| compound | symmetry | case | experiment | method | remark | result |
|---|---|---|---|---|---|---|
| tetragonal CsAu<sub>2</sub>Sn<sub>2</sub> | I4/mmm | - | - | r²SCAN | - | volume per atom 31.6 Å³ per atom |
| Ba3ZnO4 | R-3c | - | - | HSE | - | calculated energy gap 3.47 eV |
| cubic La<sub>3</sub>Au<sub>3</sub>Sb<sub>4</sub> | I-43d | - | - | Boltzmann equation in r2SCAN | - | ratio of coherence conductivity κ<sub>c</sub> to total lattice thermal conductivity κ<sub>L</sub> at 300 K (BTE with the r2SCAN functional) 8.88 %; highest-to-lowest directional ratio of lattice thermal conductivity κ<sub>l</sub> at 300 K obtained by solving the BTE with r2SCAN force constants 1.00; 300 K lattice thermal conductivity (LTC) in the lowest-κ direction from r2SCAN Boltzmann transport calculations 1.51 W m-1 K-1; average phonon broadening relative to mode frequency at 300 K from the BTE with the r2SCAN functional 1.63 %; r2SCAN BTE lattice thermal conductivity at 300 K, averaged over x, y and z 1.51 W m-1 K-1 |
| rhombohedral calcium thioaluminate | R-3m | - | CaAl2S4 (Fddd): optical gap = 4.83 eV (at 13 K, by optical absorption, on a single crystal) | HSE | - | calculated energy gap 2.69 eV |
| orthorhombic SrRh<sub>2</sub>O<sub>4</sub> | Pnma | - | - | r²SCAN | - | E<sub>f</sub> -1.60 eV/atom |
| tetragonal AgCuAl<sub>2</sub>Te<sub>4</sub> | I-4 | - | - | r²SCAN | - | compression modulus 52 GPa |
| orthorhombic Ba<sub>2</sub>MgS<sub>3</sub> | Pnma | - | - | r2SCAN+rVV10 | - | net magnetization 0.00 μB/atom |
| hexagonal YRu<sub>3</sub>B<sub>2</sub> (11-20) surface | P6/mmm | - | - | r²SCAN | - | work function Φ 3.94 eV |
| chalcopyrite MgSnSb<sub>2</sub> | - | - | - | r2SCAN+rVV10 | - | theoretical density 4.68 g/cc; formation energy ΔE<sub>cp</sub> relative to the most competing phases 22 meV atom⁻¹; atomization energy per atom 2.91 eV/atom |
| orthorhombic La<sub>4</sub>O<sub>4</sub>S<sub>3</sub> (001) surface | Amm2 | - | - | r²SCAN | - | surface energy per unit area 0.88 J m-2 |
| Cu13Al3 | P4/mmm | - | - | r²SCAN | - | theoretical density 7.90 g/cc; formation energy ΔE<sub>cp</sub> relative to the most competing phases 11 meV atom⁻¹; atomization energy per atom 3.98 eV/atom; Fermi-level density of states 0.28 per eV per atom |
| InAsTe3 | P21/m | - | - | Boltzmann equation in the hybrid HSE06+D3 | without scattering by electrons, k-mesh untested | lattice thermal conductivity anisotropy ratio κ<sub>max</sub>/κ<sub>min</sub> at 300 K (BTE, HSE06) 2.65; HSE06 Boltzmann-transport lattice thermal conductivity κ<sub>l</sub> along the poorest-conducting direction at 300 K 0.78 W m-1 K-1; direction-averaged lattice thermal conductivity κ<sub>lat</sub> at 300 K from the HSE06 phonon BTE 1.49 W m-1 K-1; orientation-averaged phonon thermal conductivity at 300 K for a crystallite size of 20 nm, calculated with the HSE06 hybrid functional 0.833 W m-1 K-1 |
| rhombohedral Gd<sub>6</sub>IrO<sub>12</sub> | R-3 | - | - | r²SCAN | - | theoretical density 8.25 g/cc; formation energy ΔE<sub>cp</sub> relative to the most competing phases -28 meV atom⁻¹; atomization energy per atom 6.59 eV/atom |
| CaFe2O4-type magnesium aluminium oxide | - | - | - | r2SCAN0 | - | calculated energy gap 8.76 eV |
| tetragonal BiCu<sub>3</sub>Se<sub>4</sub> | I-42m | - | - | Boltzmann equation in r2SCAN+rVV10 | without scattering by electrons; metallic, and in good metals electrons carry most of the heat; the lattice part leaves out scattering by electrons, so may be too high | Wiedemann–Franz estimate of the electron thermal conductivity in r2SCAN at 300 K 11.00 W m-1 K-1; highest-to-lowest directional ratio of lattice thermal conductivity κ<sub>l</sub> at 300 K obtained by solving the BTE with r2SCAN force constants 1.43; 300 K lattice thermal conductivity (LTC) in the lowest-κ direction from r2SCAN Boltzmann transport calculations 1.69 W m-1 K-1; direction-averaged lattice thermal conductivity κ<sub>L</sub> at 300 K from dispersion-corrected r2SCAN 2.2 W m-1 K-1 |
| orthorhombic YAlGeO<sub>5</sub> (121) surface | Pbam | - | - | r²SCAN | - | surface energy per unit area 1.53 J m-2 |
| tetragonal Y<sub>3</sub>As<sub>2</sub>Te | I4/mmm | - | - | r²SCAN | - | compression modulus 76 GPa |
| tetragonal thorium oxide telluride | P4/nmm | - | - | r2SCAN+rVV10 | - | net magnetization 0.00 μB/atom |
| monoclinic Y<sub>4</sub>Zn<sub>2</sub>O | C2/m | - | - | r²SCAN | - | middle principal plasma frequency normalised by the highest 0.52; integrated solar absorptance A<sub>sol</sub> of an optically flat surface 47 %; visible light transmittance of a film 200 nm thick 0.00 %; −Re(ε)/Im(ε) at a wavelength of 555 nm 0.11; reflectance (555 nm) 48 %; polarization contrast in reflectance at 555 nm 7 points |
| triclinic Cu<sub>2</sub>InAlSe<sub>3</sub>S (11-1) surface | P1 | - | - | r²SCAN | - | surface energy per unit area 0.47 J m-2 |
| orthorhombic GeSeS | I2<sub>1</sub>2<sub>1</sub>2<sub>1</sub> | - | - | HSE | - | E<sub>f</sub> -0.34 eV/atom |
| rocksalt nickel monoxide | - | - | thermal conductivity = 30 W/(m K) (300 K) | Boltzmann equation in r2SCAN+U | without scattering by spins | ratio of κ<sub>ph</sub> along the most conductive direction to that along the least conductive (300 K, Boltzmann equation, r²SCAN+U) 1.00; r2SCAN+U BTE phonon thermal conductivity κ<sub>ph</sub> in the direction of poorest heat conduction at 300 K 41.95 W m-1 K-1; directionally averaged κ<sub>L</sub> at 300 K (BTE, r2SCAN+U) 41.95 W m-1 K-1; κ<sub>l</sub>,avg at T = 300 K and grain size d = 50 nm from r²SCAN+U 15.2 W m-1 K-1 |
| LaZn5 | P6/mmm | - | - | r²SCAN | - | calculated energy gap 0.00 eV |
| Rb2Ag3In | Pmma | - | - | r²SCAN | - | E<sub>f</sub> -0.06 eV/atom |
| Ce2ThO6 | Immm | - | - | r²SCAN | - | largest principal value of the r2SCAN BTE lattice thermal conductivity tensor at 300 K 9.70 W m-1 K-1 |
| cubic Zn<sub>3</sub>BeTe<sub>4</sub> | P-43m | - | - | a thermal average over PBEsol's bands (fitted to HSE06's, with spin-orbit coupling) | - | hole conductivity effective mass (HSE06 bands) 0.502 m0 |
| rhombohedral ordered In<sub>0.5</sub>Ga<sub>0.5</sub>O | R-3m | - | - | HSE | - | net magnetization 0.00 μB/atom |
| tetragonal HoSe<sub>2</sub> | P4/nmm | - | - | r2SCAN+rVV10, for the best-conducting or the mean polarisation | above a zero of ε1 at 2.36 eV that is too damped to count | ħω_p of the lowest plasmon (most conductive polarisation or polarisation average) 18.36 eV |
| lanthanum stannate pyrochlore | - | - | - | Meep, on r2SCAN with the gap of HSE06 | - | flat-lens zone efficiency η under 365 nm illumination 60.7 % |
| orthorhombic Hf<sub>2</sub>B<sub>3</sub> | Cmcm | - | - | GGA-PBEsol | - | ρ<sub>ph</sub>(300 K) along the most conductive axis 12.10 μΩ·cm; ρ<sub>max</sub>/ρ<sub>min</sub> over crystal directions 1.79; Ziman resistivity ρ<sub>e</sub>-ph at T = 77 K 1.83 μΩ·cm; phonon-limited (1/ρ)(dρ/dT) at T = 300 K 0.442 % per K; τ<sub>Drude</sub>(300 K) 15.7 fs; unscreened plasma energy ħω_p calculated with the PBEsol functional 4.28 eV |
| cubic SrCu<sub>3</sub>Mn<sub>4</sub>O<sub>12</sub> | Im-3 | temperature: 300, mass of: Cu, mass: 16.0 | - | Boltzmann equation in the hybrid HSE06, with Cu's mass set to 16 | - | mean frequency-normalised phonon broadening at 300 K from HSE06 Boltzmann transport with one element's atomic mass artificially changed 0.89 %; relative contribution of four-phonon processes to the scattering of heat-carrying modes at 300 K, from the HSE06 Boltzmann transport equation with the atomic mass of one element modified 3.1 % |
| MgNiGe2O6 | R3 | - | - | r2SCAN+U | - | largest site-resolved magnetic moment 1.70 μB; μ<sub>0M</sub> 0.00 T; energy of the lowest non-ferromagnetic order relative to the ferromagnetic state -2 meV per magnetic atom |